First-principles data

With GGA-PBEsol, we obtain for PtRu (space group P4/mmm) (ε$_{biaxial}$ = -1.6%, strain plane (001)) a density of states within about 0.4 eV of the Fermi level of 1.271 states/eV per atom.
Calculations on AuCrS2 (space group R-3m) with DFT-LDA yield a magnetic moment of 0.75 μB per atom.
Calculations on TiPtSi2 (space group Pmn21) with GGA-PBEsol yield a formation energy of -0.63 eV per atom.
With DFT-LDA, we obtain for the (110) surface plane of ZrHfC$_2$ (space group P4/mmm) (film 4.6 angstroms in thickness) (remark: doubtful) a density of states within about 0.2 eV of the Fermi level of 0.079 states/eV per atom.
Calculations on α-Sn (space group Fd-3m) with GGA-PBEsol yield a volume of 34.9 Å³ per atom. Experiment gives it a volume of 34.19 Å³/atom (diffraction).
Calculations on SrSi$_2$ (space group I4$_1$/amd) with GGA-PBE yield a density of states within about 0.4 eV of the Fermi level of 0.284 states/eV per atom.
With GGA-PBEsol, we obtain for Co$_3$Fe (space group P$\bar{6}$m2) a density of states within about 0.2 eV of the Fermi level of 1.106 states/eV per atom, a mean Fermi velocity of 2.606 10⁵ m/s, a spin polarisation near the Fermi level of -30.62 % and a largest spin moment on one atom of 2.095 μB.
With TASK, we obtain for HfSnSi2O8 (space group I-4m2) a calculated widest gap near the Fermi level of 4.628 eV and a calculated gap between filled and empty levels of 4.628 eV.